Simulation summary

compound	space group	case	experimental value	functional	remark	result
Ru<sub>2</sub>NiCuAl<sub>2</sub>	P4mm	pressure: 10 GPa	-	r2SCAN meta-GGA	-	length of lattice vector a 2.913 Å; lattice parameter c 17.03 Å; density ρ 8.693 g/cm3; ⟨d<sub>NN</sub>⟩ 2.488 Å; shortest bond length from Ni to its first coordination sphere 2.426 Å; maximum first-shell bond length around nickel 2.913 Å
HfPd2Se6	C2/m	on the lattice of PtPd2Se6	-	r²SCAN+SOC	-	DOS within ~0.2 eV of E<sub>F</sub> 0.354 states/eV per atom
AgNi<sub>8</sub>CuSn<sub>2</sub>	P3m1	-	-	HSE06 hybrid DFT	doubtful: it includes the strain energy of another functional's geometry	formation enthalpy 0.1 eV/atom
TaFe<sub>4</sub>Cd	F-43m	-	-	MACE-MPA-0 (machine-learned potential)	-	VRH shear modulus G 81.92 GPa; Hill-averaged Young's modulus 214.5 GPa; second-order elastic constant C<sub>11</sub> 283.5 GPa; second-order elastic constant C<sub>12</sub> 139.2 GPa; second-order elastic constant C<sub>44</sub> 89.16 GPa; Voigt-Reuss-Hill Poisson ratio ν<sub>VRH</sub> 0.309
Co<sub>2</sub>Ni<sub>2</sub>AgAl<sub>5</sub>	P2/m	pressure: 4 GPa	-	r2SCAN meta-GGA	-	length of lattice vector a 6.481 Å; b lattice parameter 2.794 Å; lattice parameter c 6.682 Å; density ρ 6.563 g/cm3; ⟨d<sub>NN</sub>⟩ 2.459 Å; shortest bond length from Al to its first coordination sphere 2.414 Å
AgCd2AlSe4	I-42m	-	-	DFT (PBEsol)	-	reciprocal of the direction-averaged inverse hole effective mass 0.282 m_0; VRH shear modulus G 16.72 GPa; Hill-averaged Young's modulus 45.66 GPa; second-order elastic constant C<sub>11</sub> 71.54 GPa; second-order elastic constant C<sub>12</sub> 50.16 GPa
MgZr3Ir2NiZn2	Amm2	-	-	SOGGA	-	computed bandgap 0.0 eV
ilmenite-type MgGeO<sub>3</sub>	R-3	uniaxially strained by -1% along [0001]	-	DFT (PBEsol)	-	conduction-band effective mass 0.33 m_0
15R-ZnS	R3m	-	ZnS (sphalerite, F-43m): band gap = 3.54 eV (298 K)	DFT-LDA	-	computed minimum direct energy gap 1.916 eV
Sb<sub>4</sub>Te<sub>3</sub>	R-3m	-	volume = 31.50 Å³/atom (293 K, diffraction)	rev-vdW-DF2	-	V/N 32 Å³ per atom
Cu<sub>2</sub>SnSb	P-6m2	-	-	OFR2	-	V/N 19 Å³ per atom
ScPt<sub>5</sub>P	P4/mmm	-	-	MACE-MPA-0 (machine-learned potential)	-	K<sub>0</sub> 212 GPa
RhAlCu2	Pmm2	-3% biaxial strain in the (001) plane	-	r2SCAN meta-GGA	-	DOS within ~0.2 eV of E<sub>F</sub> 0.378 states/eV per atom; energy relative to the unstrained structure 21.48 meV per atom; average in-plane stress (σ<sub>xx</sub> + σ<sub>yy</sub>)/2 (tensile > 0) -9.150 GPa
Fe<sub>4</sub>CoSn<sub>2</sub>	R-3m	-	-	BEEF-vdW	-	magnetic moment 1.4 μB per atom
TiS<sub>2</sub>	P6<sub>3</sub>/mmc	-	TiS2 (hexagonal, P-3m1): formation enthalpy = -407.1 kJ/mol (298 K)	rSCAN	doubtful: it includes the strain energy of another functional's geometry	formation enthalpy -1.4 eV/atom
NbTiMoO<sub>6</sub>	P3m1	-	-	rVV10	doubtful	DOS within ~0.2 eV of E<sub>F</sub> 0.354 states/eV per atom; maximum site-projected spin moment 0.276 Bohr magnetons
Sc<sub>2</sub>Sn<sub>3</sub>N<sub>4</sub>	P-3m1	-	-	vdW-DF3-opt1	-	formation enthalpy -0.8 eV/atom
RuZrNbN<sub>2</sub>	R3m	uniaxially strained by -2% along [0001]	-	DFT (PBEsol)	-	V/N 12 Å³ per atom
Sn<sub>2</sub>C	Fm-3m	-	-	LDA (VWN)	-	DOS within ~0.2 eV of E<sub>F</sub> 0.269 states/eV per atom; mean carrier speed at the Fermi energy 7.541 10⁵ m/s
Mg<sub>2</sub>RuH<sub>6</sub>	Fm-3m	pressure: 6 GPa	-	MS2	doubtful	reciprocal of the direction-averaged inverse hole effective mass 7.487 m_0
TiCoNiCu	Pmmm	-	-	SevenNet-0 (machine-learned potential)	without LO-TO splitting	highest optical phonon frequency at Γ 245 cm⁻¹
Nb<sub>3</sub>MoRu<sub>2</sub>	P4/mmm	-	-	MS0	doubtful: the k-mesh, or the interpolation on it, may be too coarse	DOS within ~0.2 eV of E<sub>F</sub> 0.703 states/eV per atom
Cs<sub>2</sub>LaYO<sub>4</sub>	P2/m	-	-	HSE06 hybrid DFT	-	photon energy at which the absorption coefficient reaches 10 μm⁻¹ 6.053 eV; reflectivity at 589 nm 9.684 %; refractive index at a wavelength of 589 nm 1.904; extinction coefficient k at 589 nm 0.000; refractive index at a wavelength of 193 nm 2.392; extinction coefficient k at 193 nm 0.231
VFeCoAg	Pmmm	-	-	DFT (PBEsol)	doubtful	V/N 12 Å³ per atom
MoCo5Pt6	Immm	-	-	EAM (force field)	-	V/N 13 Å³ per atom
Y2Sc2O	P4/mmm	at 6 GPa	-	rev-vdW-DF2	-	DOS within ~0.2 eV of E<sub>F</sub> 1.017 states/eV per atom
Sr<sub>3</sub>Sc<sub>4</sub>O<sub>9</sub>	R3	-	-	rigid-ion Morse (force field)	doubtful	lowest zone-center optical phonon frequency (negative if imaginary) 16.43 cm⁻¹
CuAgAl<sub>2</sub>Te<sub>4</sub>	Aem2	-	-	r2SCAN meta-GGA	-	reciprocal of the direction-averaged inverse hole effective mass 0.504 m_0; energy relative to the ordered I-4 structure 39.31 meV per atom
CaMn<sub>2</sub>P<sub>2</sub>	I4/mmm	AFM stacking of FM (110) layers	-	DFT (PBEsol)	-	density ρ 4.905 g/cm3; ⟨d<sub>NN</sub>⟩ 2.376 Å
W3Ga	Pm-3n	-	-	DFT (PBEsol)	-	DOS within ~0.2 eV of E<sub>F</sub> 0.381 states/eV per atom
CH<sub>6</sub>F<sub>6</sub>N<sub>3</sub>Sb	R-3m	-	-	rVV10	-	conduction-band effective mass 1.02 m_0
Na2ZnSiSe4	I-42m	-	-	r2SCAN meta-GGA	-	formation enthalpy -0.9 eV/atom